DFT results

Task: estimate the GW (G0W0 from HSE06) result for ScOF (scandium oxyfluoride) [Pmmn].
Answer: computed smallest direct gap 7.958 eV

Q: What does DFT (r2SCAN) give for ordered Al0.5Ga0.5N [R-3m]?
A: The computed smallest direct gap is 3.547 eV.

Q: What does vdW-DF-C09 give for GaLiNaSbS4 [P2/m]?
A: The computed smallest direct gap is 1.022 eV.

Q: What does GW (G0W0 from HSE06) give for epsilon-indium monoselenide [P-6m2] (+1.2% strain applied along the [11-20] axis)?
A: The computed smallest direct gap is 1.468 eV.
When unstrained InSe (P-6m2) is measured, the band gap is 1.31 eV (4 K, near-band-edge photoluminescence peak).

Task: estimate the r2SCANh result for Al4CO4 [Cmc21] (+1% uniaxial strain along [100], other dimensions held).
Answer: computed smallest direct gap 5.104 eV and median optical transition energy 10.47 eV

Q: What does HSEsol give for Al2InAg3Se6 [I212121]?
A: The computed smallest direct gap is 1.643 eV.

Q: What does revM06 give for Cd3S2Se [C2/c]?
A: The computed smallest direct gap is 2.450 eV.

Task: estimate the SCAN+rVV10 result for Ga2S2ClI [Pmm2] (on the lattice of Cr2S2ClI).
Answer: computed smallest direct gap 1.200 eV

Q: What does hybrid DFT (HSE06) give for Sn2Ge2SeTe3 [Pm]?
A: The computed smallest direct gap is 0.926 eV.

Task: estimate the rSCAN result for Ba3Ti2O7 [Imm2] (-3% biaxial strain in the (010) plane, other dimensions held).
Answer: computed smallest direct gap 2.438 eV

Task: estimate the DFT (LDA) result for SnAuAgO2 [C2/c] (constrained to the AgAuPbO2 lattice) (remark: doubtful: it relaxed to a cell whose proportions differ from the given one's by over 8%).
Answer: computed smallest direct gap 0.887 eV

Q: What does hybrid DFT (HSE06) give for Al2Ga3ScN6 [C222]?
A: The computed smallest direct gap is 4.261 eV.